Crystal, Symmetry, Case, Theory, Computed widest gap near the Fermi level [eV], Computed gap between filled and empty levels [eV], expt.
SnZrS3Se, No. 12, "S_Sn[0] center (next to 6 S), supercell of 24 atoms", TASK, 0.758, 0.758, -
Ta2O5 (tantala), No. 65, "F_O center (site 2 of 3), 5% F substitution", B3LYP, 2.927, 0.000, "undoped Ta2O5 (Amm2): band gap 4.0 eV (powder, diffuse reflectance)"